Task: estimate the PBEsol result for Rb₂AgLuF₆ (space group Fm-3m).
Answer: computed bandgap energy 2.56 eV

Q: What does r2SCAN+D3(BJ) give for FeN3O3Br (space group P63mc) (at 1 GPa) (remark: doubtful)?
A: The me* is 5.47 m_0.

Task: estimate the PBEsol result for MnFePtCo (space group Imm2) (-1.2% uniaxial strain along [100]).
Answer: volume 11.8 Å³ per atom

Q: What does PBEsol give for HfMoNb (space group P4/nmm)?
A: The bulk modulus B0 is 161 GPa.

Task: estimate the r²SCAN result for Ta₂V₃W (space group R-3m) (ε_biax = +2% in the (11-20) plane, all other strains zero).
Answer: elastic strain energy 19.32 meV/atom and mean biaxial stress (tension positive) 9.498 GPa

Task: estimate the r²SCAN result for Sc4FePd (space group P4/mmm) (on the lattice of Sc4FeCo).
Answer: optical reflectance for 589 nm light 51.13 %, RI at 589 nm 2.468, imaginary refractive index (589 nm) 2.859, RI at 193 nm 1.095 and imaginary refractive index (193 nm) 2.127

Task: estimate the r²SCAN result for MnP-type rhodium monogermanide.
Answer: heat of formation -0.56 eV atom⁻¹
In the lab, RhGe (Pnma) shows a formation enthalpy of -110 kJ/mol (by direct synthesis calorimetry).

Q: What does HLE17 give for thiourea (thiocarbamide) phase VI (space group Pnma) (under 2 GPa pressure)?
A: The computed bandgap energy is 3.59 eV.

Q: What does PET-OMat-S+D3(BJ) (machine-learned potential) give for Be₄HgTe₅ (space group I-4m2) (remark: without LO-TO splitting)?
A: The highest phonon wavenumber at q = 0 (without LO–TO splitting) is 527 cm-1.

Task: estimate the HSE06 result for ordered Nb₀.₇₅Ta₀.₂₅Ru (space group P4/mmm).
Answer: volume 15.7 Å³ per atom

Task: estimate the r²SCAN result for ordered Sn₀.₅Ge₁.₅C₃ (space group I-4m2).
Answer: density of states within about 0.2 eV of the Fermi energy 0.061 states/eV per atom

Q: What does PBEsol give for Ni₂Cu (space group P-3m1) ((0001) in-plane biaxial strain of +1.5%)?
A: The magnetization M is 0.29 μ_B/atom.

Task: estimate the r²SCAN result for InSeO₃F (space group P-1).
Answer: directionally averaged hole effective mass (harmonic mean) 1.771 m_0

Q: What does WC give for Y₂CoWO₆ (space group R-3) (in the Y₂CoCrO₆ lattice)?
A: The magnetization M is 0.18 μ_B/atom.

Q: What does rMS-RPBEl give for NbPdAg (space group I4mm) (remark: doubtful: the average over energy may be far from the value at the Fermi level itself, and can even change the other way)?
A: The density of states within about 0.2 eV of the Fermi energy is 0.524 states/eV per atom.

Q: What does r²SCAN give for NiCo₃Ge₃Si (space group R3) ((10-10) in-plane biaxial strain of -1.6%)?
A: The volume is 11.5 Å³ per atom.